Computed values

SrGeOS₂ (space group P2₁2₁2₁) | r²SCAN+rVV10 | theoretical E_gap: 3.70 eV [experimental value: band gap 3.9 eV (298 K, UV-vis diffuse reflectance)]
Ag₅Fe₃Ga₂S₁₀ (space group Pm) | r²SCAN+rVV10 | crystal density: 4.67 g/cm^3 | ΔE vs. competing phases: 25 meV per atom | cohesive energy: 3.85 eV atom⁻¹